Calculated properties

[HSE06@PBE] Ge₄OS₃ in Pm, uniaxially strained by -1.6% along [010]: calculated energy band gap = 1.43 eV
[LDA] Sn2C3Si3 in P3m1: D_calc = 5.026 g cm⁻³, mean NN distance = 2.044 Å, length of lattice vector a = 3.141 Å, cell length c = 13.83 Å, average C-site bond length (4 nearest neighbors) = 1.974 Å
[GGA-PBE] Pt₃S₄Se₂ in P3̄m1 (remark: doubtful: it includes the strain energy of another functional's geometry): formation enthalpy = -0.34 eV/atom
[GGA-PBEsol] C15 ScAl₂: mean atomic volume = 17.8 Å3/atom
[GFN1-xTB (tight binding)] NbW₂MoS₈ in P3m1, ε_biax = +2% in the (0001) plane: calculated energy band gap = 0.00 eV
[WC] marcasite FeS₂ in Pnnm, (001) in-plane biaxial strain of +3%, no out-of-plane cell relaxation (remark: doubtful): directionally averaged hole effective mass (harmonic mean) = 1.607 m_0
[optB88-vdW] cubic CaTiO3 in Pm-3m: mean atomic volume = 11.6 Å3/atom; vs measured: CaTiO3 (Pnma): volume = 11.17 Å³/atom (diffraction)
[HSEsol] Ag2SnPbI6 in P4/m: calculated minimum vertical band gap = 1.450 eV
[r²SCAN] LiSbWO₆ in Imma: mean atomic volume = 14.8 Å3/atom
[PET-OMAD-S (machine-learned potential)] K₂AgAlCl₆ in Fm3̄m: polycrystalline shear modulus in the Voigt-Reuss-Hill approximation = 10.98 GPa, modulus of elasticity (Hill average) = 29.73 GPa, elastic stiffness constant C11 = 53.34 GPa, elastic stiffness constant C12 = 24.07 GPa, elastic stiffness constant C44 = 9.05 GPa, ν_VRH = 0.353
[GLLB-SC] MgScS₂I in I4̄m2, ε_biax = -1.5% in the (001) plane: calculated energy band gap = 4.10 eV
[GGA-PBE] MnRuPd₂ in Pmmm (remark: not the ground state): mean atomic volume = 14.6 Å3/atom
[GLLB-SC] GaAlN₂ in P3m1, ε_biax = +4.5% in the (0001) plane: directionally averaged hole effective mass (harmonic mean) = 0.626 m_0
[PBE+U] Sr₂Mn₇F₁₈ in P1̄: magnetic moment = 0.18 μ_B/atom
[PET-OMat-S (machine-learned potential)] Pt2GeSi in P21/m: mean atomic volume = 16.1 Å3/atom
[HSE06@PBE] ε-Bi₂O₃, ε_biax = -1% in the (100) plane: calculated energy band gap = 3.27 eV; vs measured: unstrained Bi2O3 (phase not stated): band gap = 2.8 eV (300 K, direct)
[PET-OMAD-S (machine-learned potential)] TaPtS4 in P2/m (remark: doubtful: it includes the strain energy of another functional's geometry): formation enthalpy = -0.64 eV/atom
[LDA] NbMoTiVSi₄ in Pmm2: DOS within ~0.2 eV of EF = 0.525 states/eV per atom
[GGA-PBE] MgCuPBr in Pmm2: DOS within ~0.2 eV of EF = 0.295 states/eV per atom, Fermi-surface average of vF = 4.064 10⁵ m/s
[GGA-PBEsol] In₃Ag₅O₄ in C2/m: DOS within ~0.4 eV of EF = 0.223 states/eV per atom
[GGA-PBEsol] cubic PbTiO₃, starting from the Pm-3m structure: mean atomic volume = 12.1 Å3/atom; vs measured: PbTiO3 (P4mm): volume = 12.68 Å³/atom (298 K, diffraction)
[GGA-PBE] Mn₂AlB₂ MAB phase, uniaxially strained by +2.4% along [100]: magnetic moment = 0.15 μ_B/atom
[PET-OMat-S (machine-learned potential)] Au₂Br₃ in R3̄c: lowest optical phonon frequency at Γ (imaginary shown as negative) = -64.83 cm^-1
[PBE+D3(BJ)] ScSbSeTe₂ in P2₁/m, ε_biax = -4.5% in the (001) plane (remark: doubtful): CBM effective mass = 0.99 m_0
[r²SCAN] Ag3Sb in Pmm2: DOS within ~0.2 eV of EF = 0.284 states/eV per atom, Fermi-surface average of vF = 8.805 10⁵ m/s
[GGA-PBEsol] YNi₂Si₂ in I4/mmm, at 4 GPa: DOS within ~0.2 eV of EF = 0.597 states/eV per atom
[PET-MAD-S 1.6 (machine-learned potential)] SnZnSeTe in P3m1: formation enthalpy = -0.38 eV/atom
[GGA-PBEsol] GaSb, using the InSb cell parameters: bulk modulus = 17 GPa; vs measured: unstrained GaSb (zincblende, F-43m): bulk modulus = 57 GPa
[LDA (VWN)] Nb₂Mo₂Ge₃Si₅ in Amm2: DOS within ~0.4 eV of EF = 0.303 states/eV per atom
[PET-MAD-S 1.6 (machine-learned potential)] LiAuSe in P6₃/mmc: formation enthalpy = -0.55 eV/atom
[PBE+U] K3Fe2F7 in I4/mmm: length of lattice vector a = 4.241 Å, cell length c = 21.20 Å; vs measured: a = 4.13, c = 21.15 Å (Sr3Ti2O7 type)
[PBE+U] Ni₂Zn₂Nb₂O₉ in P3̄c1: length of lattice vector a = 5.231 Å, cell length c = 14.26 Å